Formula & Space group & Theory & Transverse speed of sound in a polycrystal [km/s] & Elastic Debye temperature [K] & observed \\
\hline
Ga₃P₂As & Imm2, orthorhombic & r2SCAN meta-GGA & 3.457 & 412.9 & - \\
ferroelectric orthorhombic HfO₂ & - & DFT (PBE) & 3.203 & 471.7 & HfO2 (P21/c): Debye temperature 484 K (polycrystal, from elastic constants, from sonic-resonance elastic moduli) \\
2H-AlP & - & DFT-LDA & 4.454 & 543.6 & AlP (F-43m): Debye temperature 687 K (300 K) \\
LuHf2Zr & Pmm2 & DFT (PBE) & 2.224 & 255.5 & - \\
In2AlP3 & P3m1 & DFT (PBEsol) & 2.961 & 342.4 & - \\
Cu2HgSiTe4 & Aem2 & PET-OMat-S+D3(BJ) (machine-learned potential) & 1.701 & 188.5 & - \\
CuInSe2 & Amm2 & MACE-MPA-0 (machine-learned potential) & 1.639 & 186.7 & CuInSe2 (I-42d): Debye temperature 222 K (calorimetric, low-temperature heat capacity); CuInSe2 (diamond-like, I-42d): transverse speed of sound 2.1 km/s (literature experiment) \\
SnS₂ & I4̄2d, tetragonal & DFT-LDA & 1.829 & 206.9 & - \\